{"formula": "cubic CdCu₃O₄", "sg": "Pm3̄n", "xc": "SevenNet-l3i5 (machine-learned potential)", "average volume per atom [Å^3/atom]": 11.0}
{"formula": "BiSbSeTe2", "sg": "C2", "xc": "PET-OMAD-S (machine-learned potential)", "average volume per atom [Å^3/atom]": 30.2}
{"formula": "SiO2", "sg": "P21/c", "xc": "SevenNet-0+D3(BJ) (machine-learned potential)", "remark": "doubtful", "average volume per atom [Å^3/atom]": 15.6, "measured": "SiO2 (P3121): volume 12.56 Å³/atom (diffraction)"}
{"formula": "monoclinic Cd₂SnSe₃S", "sg": "Cm", "case": "Cm order with 67% unlike pairs", "xc": "r²SCAN", "average volume per atom [Å^3/atom]": 29.2}
{"formula": "monoclinic CuAl₆", "sg": "C2/m", "case": "at 10 GPa", "xc": "EAM (force field)", "average volume per atom [Å^3/atom]": 14.0}
{"formula": "SnTiO3", "sg": "I4/m", "xc": "MACE-MPA-0 (machine-learned potential)", "average volume per atom [Å^3/atom]": 15.0}
{"formula": "hexagonal Pd₂Si", "sg": "P6̄2m", "case": "-3% biaxial strain in the (11-20) plane", "xc": "GGA-PBEsol", "average volume per atom [Å^3/atom]": 13.7, "measured": "unstrained Pd2Si (P-62m): volume 13.94 Å³/atom (diffraction)"}
{"formula": "trigonal ordered AlSe₀.₇₅S₀.₂₅", "sg": "P3m1", "xc": "rev-vdW-DF2", "average volume per atom [Å^3/atom]": 24.2}
{"formula": "orthorhombic MnPt₇", "sg": "Cmmm", "case": "-1.5% biaxial strain in the (001) plane", "xc": "GGA-PBEsol", "average volume per atom [Å^3/atom]": 14.6}
{"formula": "K4CdCl6", "sg": "R-3c", "case": "+3% biaxial strain in the (0001) plane", "xc": "HSE", "average volume per atom [Å^3/atom]": 30.9, "measured": "unstrained K4CdCl6 (R-3c): volume 28.41 Å³/atom (diffraction)"}
{"formula": "tetragonal YPd₆Sb", "sg": "P4/mmm", "xc": "r²SCAN", "average volume per atom [Å^3/atom]": 16.7}
{"formula": "monoclinic La₃Au₃Al₄Ga₂", "sg": "Cm", "xc": "r²SCAN", "average volume per atom [Å^3/atom]": 22.5}